Formula & Space group & Theory & Remark & Result & measured \\
\hline
BN & Fm-3m & AFQMC & - & cohesive energy E_c 4.835 eV atom⁻¹ & BN (cubic, F-43m): cohesive energy = 6.7 eV per atom (four-coordinate structure) \\
KInS2 & P3m1 & r2SCAN & - & atomic volume 26 Å³/atom & KInS2 (C2/c): volume = 27.91 Å³/atom (diffraction) \\
NaAgAu2Se2 & C2/m & PET-OMat-S (machine-learned potential) & without LO-TO splitting & highest-frequency Γ mode without LO–TO splitting 233 cm-1 & - \\
ordered Cu2FeSi0.5Ge0.5S4 & Pm & SevenNet-l3i5 (machine-learned potential) & - & polycrystalline shear modulus in the Voigt-Reuss-Hill approximation 24.69 GPa; VRH Young's modulus 66.93 GPa; polycrystalline Poisson's ratio ν (Hill average) 0.356; longitudinal wave velocity of the polycrystalline aggregate 5.199 km s⁻¹; polycrystalline shear wave velocity 2.461 km s⁻¹; Debye temperature Θ_D from the average sound velocity 312.2 K & - \\